First-principles data

At the r2SCAN meta-GGA level, LuTl3 (space group Pm-3m, No. 221) shows an interband ε2 (3 eV) of 9.1 and an interband ε2 (5 eV) of 4.6. At the r2SCAN meta-GGA level, Ca3Pd2In3Ge (space group P-62m, No. 189) shows a shear modulus of 30.6 GPa, a Young's modulus of 78.6 GPa, a Poisson ratio of 0.28, a density of 5.99 g/cm³, a hydrostatic bulk modulus of 60.0 GPa and a universal anisotropy index of 0.08. At the r2SCAN meta-GGA level, Ba3Zn2In2Ge4 (space group P-3m1, No. 164) shows a volume of 28 Å³/atom. According to r2SCAN shifted to the HSE06 gap, ordered In1.5Ga0.5F3 (space group Fm-3m, No. 225) has an onset of direct absorption at 10 per μm of 3.10 eV, a direct absorption at 589 nm of 0.00 per μm and an efficiency of an ideal solar cell 0.5 μm thick by direct absorption of 5.4 %. According to r2SCAN meta-GGA, V4SiSb2 (space group I4/mcm, No. 140) has a sizes of spin moments (with spin-orbit coupling, V) of 1.49 μB. According to r2SCAN+U, Ca8Fe5Al3O20 (space group P1, No. 1) has a shear modulus of 71.7 GPa, a Young's modulus of 184 GPa, a Poisson ratio of 0.29, a density of 3.89 g/cm³, a hydrostatic bulk modulus of 143 GPa and a universal anisotropy index of 0.34. According to r2SCAN meta-GGA, CaLa3Pd12 (space group P4/mmm, No. 123) has a states at the Fermi level per eV per atom of its element (Ca 3d) of 0.21, a states at the Fermi level per eV per atom of its element (La 5d) of 0.36, a states at the Fermi level per eV per atom of its element (La 4f) of 0.026 and a states at the Fermi level per eV per atom of its element (Pd 4d) of 0.092. According to r2SCAN+rVV10, BaCaNi3 (space group P3m1, No. 156) has an electrons per atom (filled shells, Ba 5p) of 6.0, a band centre from the Fermi level (filled shells, Ba 5p) of -14.09 eV, an electrons per atom (filled shells, Ni 3d) of 9.0 and a band centre from the Fermi level (filled shells, Ni 3d) of -1.81 eV. At the r2SCAN+U level, CuNiAuO4 (space group Imma, No. 74) shows a volume of 11 Å³/atom. At the r2SCAN meta-GGA level, Ag8Te2S (space group C2/m, No. 12) shows a permittivity at 633 nm (ε1) of 7.2 and a permittivity at 633 nm (ε2) of 7.9. According to r2SCAN meta-GGA, the 151Eu Mössbauer spectrum of EuSiTeO6 (space group P312, No. 149) has an isomer shift against EuF3 (Eu) of -11.6 mm/s, a quadrupole coupling (Eu) of -18.03 mm/s, a field gradient Vzz (Eu) of -14.3 ×10²¹ V/m² and a field gradient's asymmetry (Eu) of 0.07. According to r2SCAN+rVV10, thallium lead iodide (space group Cmcm, No. 63) has a mean Bader basin volume (Tl) of 32.6 Å³, a mean Bader basin volume (Pb) of 26.6 Å³ and a mean Bader basin volume (I) of 48.0 Å³. At the r2SCAN+rVV10 shifted to the HSE06 gap level, ordered Mg0.25Cd0.75Te (space group P-43m, No. 215) shows a direct absorption at 589 nm of 2.1 per μm and an efficiency of an ideal solar cell 0.5 μm thick by direct absorption of 21.5 %. According to r2SCAN+rVV10 shifted to the HSE06 gap, KSrBeCl5 (space group C2/c) has an onset of direct absorption at 1 per μm of 7.02 eV, a theoretical onset above band gap of 0.23 eV, an onset of direct absorption at 10 per μm of 7.62 eV, a direct absorption at 589 nm of 0.00 per μm and an efficiency of an ideal solar cell 0.5 μm thick by direct absorption of 0.0 %. According to r2SCAN meta-GGA, KCu2Mg2V3O12 (space group C2/c, No. 15) has a volume of 12 Å³/atom. Measurements on KCu2Mg2V3O12 (C2/c) find a volume of 12.31 Å³/atom (diffraction). At the HSE06 hybrid DFT level, YAg3S3 (space group R-3, No. 148) shows a theoretical band gap of 2.2 eV.